According to DFT (PBEsol), a neutral Y vacancy (site 1 of 2) in LaY4Al5 (P4/mmm) (40-atom cell) has a DOS within ~0.4 eV of EF of 0.572 states/eV per atom.

According to DFT (PBEsol), Sn₃InCuAu (P3m1) has a DOS within ~0.4 eV of EF of 0.381 states/eV per atom.

According to HSE12s, tantalum-site tungsten (W_Ta) (site 2 of 2) in ordered Ta₀.₂₅Nb₀.₇₅P (Cm) (1 in 4) has a DOS within ~0.4 eV of EF of 0.224 states/eV per atom.

At the SOGGA level, a neutral silicon monovacancy (V_Si) (4-fold site) in RhSi₂ (Cmce) (48-atom cell) shows a DOS within ~0.4 eV of EF of 0.356 states/eV per atom.

At the HSEsol level, iridium-site zirconium (Zr_Ir) in Sn₂Ir (Fm3̄m) (1 in 8) shows a DOS within ~0.4 eV of EF of 0.313 states/eV per atom.

According to optB88-vdW, gold-site gallium (Ga_Au) (7-fold site) in Sn₂Au₄Sb (P2₁/m) (1 in 16) has a DOS within ~0.4 eV of EF of 0.444 states/eV per atom.

According to r²SCAN+rVV10, Ni₃Co₃Si₄ (Pmm2) has a DOS within ~0.4 eV of EF of 0.548 states/eV per atom, a spin polarization around the Fermi energy of -19.87 % and a max. atomic spin moment ms of 1.301 μB.

According to DFT (r2SCAN), a neutral carbon interstitial defect (Cᵢ) in Al₃Cu₃Ni₂ (P6̄2m) (24-atom cell) has a DOS within ~0.4 eV of EF of 0.345 states/eV per atom.

At the DFT (r2SCAN) level, a neutral P vacancy (site 3 of 6) in AlB7P6As2 (P3m1) (48-atom cell) shows a DOS within ~0.4 eV of EF of 0.187 states/eV per atom.

According to DFT (r2SCAN), InAgPd₂Sc₄ (R3̄m) has a DOS within ~0.4 eV of EF of 0.705 states/eV per atom.

At the DFT (r2SCAN) level, CuBaGe₃ (I4mm) shows a DOS within ~0.4 eV of EF of 0.254 states/eV per atom.

According to DFT-LDA, Pd₅NbMg₄ (P4/mmm) has a DOS within ~0.4 eV of EF of 0.419 states/eV per atom.

At the r²SCAN+rVV10 level, a neutral phosphorus monovacancy (V_P) (site 2 of 4) in ordered Ta₀.₇₅Nb₀.₂₅P (Pmm2) (32-atom cell) shows a DOS within ~0.4 eV of EF of 0.272 states/eV per atom.

According to DFT (PBEsol), neutral antisite lanthanum on the gallium sublattice (La_Ga) (9-fold site) in Ga₄Pt₆La (P6̄m2) (33-atom cell) has a DOS within ~0.4 eV of EF of 0.379 states/eV per atom.

According to DFT-LDA, V₂ZrGe₂ (P4/mbm) has a DOS within ~0.4 eV of EF of 0.721 states/eV per atom.

According to DFT (PBEsol), Nb4Ir5 (I4/mmm) has a DOS within ~0.4 eV of EF of 0.720 states/eV per atom.

At the hybrid DFT (HSE06) level, a neutral hafnium monovacancy (V_Hf) in IrHfGe (Pnma) (24-atom cell) shows a DOS within ~0.4 eV of EF of 0.322 states/eV per atom.

At the DFT (r2SCAN) level, a neutral nickel monovacancy (V_Ni) in Cu₂Ni (P3̄m1) (27-atom cell) shows a DOS within ~0.4 eV of EF of 0.615 states/eV per atom, a spin polarization around the Fermi energy of -40.46 % and a max. atomic spin moment ms of 0.575 μB.

At the r²SCAN+SOC level, B substituting for C (next to 2 Nb and 4 Zr) in Zr3NbC4 (Cmmm) (12.5% B) shows a DOS within ~0.4 eV of EF of 0.187 states/eV per atom.

At the DFT (r2SCAN) level, Y2ScGa2 (P4/mbm) shows a DOS within ~0.4 eV of EF of 0.877 states/eV per atom.

At the HSE12s level, neutral antisite scandium on the nickel sublattice (Sc_Ni) (4-fold site) in Ni₆ScP₄ (P6̄m2) (33-atom cell) shows a DOS within ~0.4 eV of EF of 0.285 states/eV per atom.

At the hybrid DFT (HSE06) level, a neutral molybdenum monovacancy (V_Mo) in Mo₂TaZrS₈ (P6̄m2) (36-atom cell) shows a DOS within ~0.4 eV of EF of 0.188 states/eV per atom.

When Co2B (I4/mcm) is measured, the ordered moment is 0.76 μB (tetragonal I4/mcm, for Co, magnetization). At the r²SCAN+rVV10 level, dicobalt boride (I4/mcm) shows a DOS within ~0.4 eV of EF of 0.649 states/eV per atom, a spin polarization around the Fermi energy of -60.04 % and a max. atomic spin moment ms of 1.444 μB.

At the DFT-LDA level, a neutral sulfur monovacancy (V_S) (site 2 of 4) in Zr₃S₄Te₂ (P3m1) (36-atom cell) shows a DOS within ~0.4 eV of EF of 0.358 states/eV per atom.

According to DFT (r2SCAN), Ga substituting for Pt (site 1 of 3) in Pt5Ni4Cu (P4/mmm) (10% Ga) has a DOS within ~0.4 eV of EF of 0.883 states/eV per atom, a spin polarization around the Fermi energy of -47.79 %, a net spin magnetization integrated over the cell of 8.319 μB and a max. atomic spin moment ms of 0.951 μB.

According to r²SCAN+D3(BJ), a neutral gallium monovacancy (V_Ga) (next to 1 N) in Ga₃N₂P (P3m1) (24-atom cell) has a DOS within ~0.4 eV of EF of 0.171 states/eV per atom.

At the BEEF-vdW level, AlCuPt₂ (P4/mmm) shows a DOS within ~0.4 eV of EF of 0.228 states/eV per atom.

According to DFT (r2SCAN), Ni₄PtCo₂Fe₇ (P2/m) has a DOS within ~0.4 eV of EF of 0.692 states/eV per atom, a spin polarization around the Fermi energy of -62.56 % and a max. atomic spin moment ms of 3.114 μB.

According to r²SCAN+SOC, Ca3Pd4Bi2 (C2/m) has a DOS within ~0.4 eV of EF of 0.344 states/eV per atom.

At the r²SCAN+SOC level, magnesium-site gold (Au_Mg) (14-fold site) in AlAg₄Mg₃ (I4/mmm) (16.7% Au) shows a DOS within ~0.4 eV of EF of 0.258 states/eV per atom.

According to DFT (PBEsol), Mo₈Ta (I4/mmm) has a DOS within ~0.4 eV of EF of 0.590 states/eV per atom.

According to AM05, Nb₂₄Te₇Br (Cmmm) (far pair) has a DOS within ~0.4 eV of EF of 0.565 states/eV per atom.